Calculated properties

With r²SCAN+rVV10, we obtain for BiScS₂ (C2/c) a net magnetization of 0.0 Bohr magnetons per atom.

Calculations on spinel MgSc₂Te₄ with r2SCAN yield a net magnetization of 0.0 Bohr magnetons per atom.

With r2SCAN, we obtain for Ti6ON2 (P42/mnm) a net magnetization of 0.0 Bohr magnetons per atom.

With r2SCAN, we obtain for EuIrGa₃ (Pm-3m) a net magnetization of 0.5 Bohr magnetons per atom.

Calculations on ZrPt₂Cu (P4/mmm) with r2SCAN yield a net magnetization of 0.0 Bohr magnetons per atom.

With r²SCAN+rVV10, we obtain for pilsenite (Bi₄Te₃) (R-3m) a net magnetization of 0.0 Bohr magnetons per atom.

Calculations on Cs₂₄Pr₈ScSb₁₅O₄₈ (P3m1) with r2SCAN (remark: 4f moments left out) yield a net magnetization of 0.0 Bohr magnetons per atom.

With HSE06, we obtain for La₂CSe (R-3m) a net magnetization of 0.0 Bohr magnetons per atom.

Calculations on β-zirconium nitride chloride with r²SCAN+rVV10 yield a net magnetization of 0.0 Bohr magnetons per atom.

Calculations on Pt₂Cu (Pnma) with r2SCAN yield a net magnetization of 0.0 Bohr magnetons per atom.

With r²SCAN+U, we obtain for AlV₃O₉ (C2/c) a net magnetization of 0.0 Bohr magnetons per atom.

With r2SCAN, we obtain for La₄Ir₂Cl (R-3m) a net magnetization of 0.0 Bohr magnetons per atom.

With r2SCAN, we obtain for LLF (I4₁/a) a net magnetization of 0.0 Bohr magnetons per atom.

With r²SCANh, we obtain for PbCu₁₆Hg₇Ge₈S₃₂ (Cm) a net magnetization of 0.0 Bohr magnetons per atom.

Calculations on Sr₂RuNbO₆ (P4/mbm) with r2SCAN (remark: the magnetic order is undecided) yield a net magnetization of 0.1 Bohr magnetons per atom.

With PBEsol, we obtain for Co₄AlGe₃ (R3) a net magnetization of 0.1 Bohr magnetons per atom.

With r2SCAN, we obtain for SmMn₆Sn₆ (P6/mmm) (remark: 4f moments left out; the magnetic order is undecided) a net magnetization of 1.6 Bohr magnetons per atom. In experiments on SmMn6Sn6 (Immm), the saturation moment per atom is 1 μB (2 K, magnetization isotherms).

Calculations on Cu(CO)(HSO₄) (P2₁/c) with r²SCAN+rVV10 yield a net magnetization of 0.0 Bohr magnetons per atom.

With r2SCAN, we obtain for NdLuO3 (Pnma) (remark: 4f moments left out) a net magnetization of 0.0 Bohr magnetons per atom.

With r2SCAN, we obtain for MgVO₃ (P-1) a net magnetization of 0.0 Bohr magnetons per atom.

With HSE06+D3, we obtain for Ag₂Al₂Te₃Se (C2) a net magnetization of 0.0 Bohr magnetons per atom.

With r2SCAN, we obtain for CePd₂Sn₃ (Pbcm) (remark: the magnetic order is undecided) a net magnetization of 0.0 Bohr magnetons per atom.

Calculations on V2SnC MAX phase (P63/mmc) with r2SCAN (remark: the magnetic order is undecided) yield a net magnetization of 0.0 Bohr magnetons per atom.

Calculations on Ni₇Pt (Fm-3m) with r2SCAN yield a net magnetization of 0.7 Bohr magnetons per atom.

Calculations on CsNaSi₂O₅ (Pna2₁) with r2SCAN yield a net magnetization of 0.0 Bohr magnetons per atom.

With r²SCAN+rVV10, we obtain for Ca₄(CN₂)N₂ (Pnma) a net magnetization of 0.0 Bohr magnetons per atom.

Calculations on silicon disulfide (P6₃mc) with r²SCAN+rVV10 yield a net magnetization of 0.0 Bohr magnetons per atom.

With r²SCAN+U, we obtain for caesium manganate (Pnma) (remark: the magnetic order is undecided) a net magnetization of 0.1 Bohr magnetons per atom.

With r2SCAN, we obtain for V₆GaGe (Pm-3) (remark: the magnetic order is undecided) a net magnetization of 0.0 Bohr magnetons per atom.

Calculations on Cd₄ZnO₅ (Cmc2₁) with HSE06 yield a net magnetization of 0.0 Bohr magnetons per atom.

Calculations on YMoN₂ (P2/c) with r2SCAN yield a net magnetization of 0.0 Bohr magnetons per atom.

With r2SCAN, we obtain for Al16Sn7VO32 (Cm) (remark: the magnetic order is undecided) a net magnetization of 0.1 Bohr magnetons per atom.